Q: What does PBEsol+D3(BJ) give for InGaAl2N4 in P-42m?
A: The cell volume per atom is 12 Å³ per atom.

Task: estimate the revTPSS result for LiMgIrSn in F-43m.
Answer: cell volume per atom 16 Å³ per atom

In experiments on CsPbBr3 (Pnma), the volume is 39.66 Å³/atom (293 K, diffraction).
Task: estimate the PET-OMat-S (machine-learned potential) result for CsPbBr3 in Cmcm.
Answer: cell volume per atom 41 Å³ per atom

Task: estimate the LDA result for Al$_{3}$Ga$_{3}$Sb$_{5}$As in P3m1, #156.
Answer: cell volume per atom 27 Å³ per atom

Task: estimate the PBEsol result for Sr2CdAsSb in Cmc21 (+1.5% biaxial strain in the (010) plane).
Answer: cell volume per atom 31 Å³ per atom

Q: What does PBEsol give for Al$_{2}$In$_{2}$SbAs$_{3}$ in Cm, #8?
A: The cell volume per atom is 27 Å³ per atom.

Task: estimate the rVV10 result for WNbSe$_{4}$ in P2/m, #10.
Answer: cell volume per atom 22 Å³ per atom

Task: estimate the r2SCAN result for CuHf in Pmma, #51.
Answer: cell volume per atom 17 Å³ per atom